At the BEEF-vdW level, Ba3Dy2P4S16 (Pbcn) (remark: 4f levels left out) shows a computed band gap of 2.48 eV. At the PBE+D3 level, IrSe₂ (Pnma, #62) shows a computed band gap of 0.07 eV. Experimentally, IrSe2 (Pnma) has an optical gap of 1.0 eV (300 K, direct, approximate). According to r²SCAN+D4, O₆Os₂Rb (Fd3̄m, #227) has a computed band gap of 0.00 eV. Experiment gives O6Os2Rb (Fd-3m) a band gap of 0 eV (a metal, no gap). According to PBEsol with its own U and V, wakefieldite (O₄VY) (on the r2SCAN structure) has a computed band gap of 3.92 eV. Experimentally, it has a band gap of 3.5 eV (host of activated phosphor). According to G0W0 from r²SCAN, MnGeP2 (I-42d) (on the r2SCAN structure) has a computed band gap of 1.66 eV. At the PBE+D3 level, K₂S₅Sn₂ (C2/c, #15) shows a computed band gap of 1.49 eV. In experiments on it, the band gap is 2.36 eV (monoclinic). According to PBE0, CaO₆V₂ (C2/m, #12) (on the r2SCAN structure) (remark: it relaxed far from the starting structure) has a computed band gap of 5.28 eV. At the DD-RSH-CAM level, HT-CoLiO₂ (on the r2SCAN+U structure) shows a computed band gap of 6.55 eV. According to G0W0 from HSE06, H₃KO₆Se₂ (Pbcn, #60) (on the r2SCAN+rVV10 structure) has a computed band gap of 8.02 eV. Measurements on it find an optical gap of 4.9 eV (single crystal, 298 K, approximate value, optical absorption edge). At the HSEsol level, beryllonite (BeNaO₄P) shows a computed band gap of 7.65 eV. According to HSE06, I₃PbTl (Cmcm, #63) has a computed band gap of 2.86 eV. In the lab, it shows a band gap of 2.25 eV (single crystal). At the HISS level, orthorhombic SrPbO3 (Pnma) (on the r2SCAN structure) shows a computed band gap of 1.70 eV. Experimentally, SrPbO3 (Pnma) has a band gap of 1.76 eV (optical). At the B3LYP level, spinel Ga₂O₄Zn shows a computed band gap of 4.49 eV. According to r²SCANh, Cs2Sb (Pnma) (on the r2SCAN+rVV10 structure) has a computed band gap of 1.04 eV. According to CAM-B3LYP, InNaO₆Te₂ (Pbca, #61) (on the r2SCAN structure) has a computed band gap of 7.37 eV. At the HSE06 level, ZrTe3O8 (Ia-3) shows a computed band gap of 5.17 eV. At the r2SCAN level, BiClTe (P6₃mc, #186) shows a computed band gap of 1.64 eV. Experiment gives it a band gap of 0.77 eV (an absorption edge that doping may raise slightly, at 5 K, by infrared transmission, on thin flakes). At the G0W0 from r²SCAN, plus r²SCAN's shift by spin-orbit coupling level, P₂Se₆Sn₂ (P2₁/c, #14) (on the r2SCAN+rVV10 structure) shows a computed band gap of 1.95 eV. When it is measured, the band gap is 1.73 eV (single crystal). At the HSE06 level, Cr2N (P-31m) shows a computed band gap of 0.00 eV. In experiments on it, the band gap is 0 eV (metallic, no gap). At the B3LYP level, CsLaO₁₂P₄ (P2₁, #4) (on the r2SCAN structure) shows a computed band gap of 7.44 eV. At the revPBE level, AsCu₄KS₄ (P2₁, #4) (remark: it relaxed far from the starting structure) shows a computed band gap of 1.34 eV. At the CAM-B3LYP level, Magnéli phase O₇Ti₄ (on the r2SCAN+U structure) shows a computed band gap of 4.40 eV. Experiment gives O7Ti4 (phase not stated) an optical gap of 0.25 eV (low-temperature phase, approximate, optical absorption onset). At the AM05 level, monoclinic B₂S₃ (P2₁/c, #14) (remark: it relaxed far from the starting structure) shows a computed band gap of 2.69 eV. When B2S3 (phase not stated) is measured, the band gap is 3.7 eV. At the LC-ωPBE level, vacancy-ordered double perovskite Cs₂I₆Te (on the r2SCAN+rVV10 structure) shows a computed band gap of 5.40 eV. In the lab, it shows an optical gap of 1.52 eV (optical).